Calculated properties

According to PBE, the (11-20) surface of Si2CGe (P3m1) (3.5 Å film) has a computed energy gap of 0.63 eV.

At the LDA level, GeSe2 (I-42d) shows a computed energy gap of 1.48 eV. Experiment gives GeSe2 (amorphous) an optical gap of 2.18 eV (298 K, Tauc gap).

According to PBE0, AlBP₂ (P4̄m2) has a computed energy gap of 2.17 eV.

According to HSEsol, ordered Si₀.₅Ge₀.₅(010) surface (Cm) (7.9-Å-thick slab passivated with hydrogen) has a computed energy gap of 1.80 eV. Experiment gives Si0.5Ge0.5 (alloy, amorphous) an optical gap of 1.45 eV (film, hydrogenated a-Si,Ge:H, about 50 at.% Ge, glow discharge, Tauc plot).

According to PBE, RuRh₅ (C2/m) has a computed energy gap of 0.00 eV.

According to r2SCAN, an isolated sheet of Bi₂Te₂Se (R3̄m) (2 layers thick) has a computed energy gap of 0.70 eV. Measurements on bulk Bi2Te2Se (kawazulite, rhombohedral tetradymite-type, R-3m) find a band gap of 0.3 eV (single crystal, 295 K, infrared reflectance with Kramers-Kronig analysis).

At the HSE06@PBE level, ordered GaP₀.₈As₀.₂ (Imm2) shows a computed energy gap of 2.07 eV. Experiment gives GaP0.8As0.2 (alloy, F-43m) a band gap of 2.06 eV (polycrystal, indirect, photovoltaic and luminescence).

According to r2SCAN, tetragonal HfO₂(100) surface (5.4 Å thick layer) has a computed energy gap of 3.13 eV. In experiments on HfO2 (phase not stated), the band gap is 5.6 eV (approximate, gate dielectric).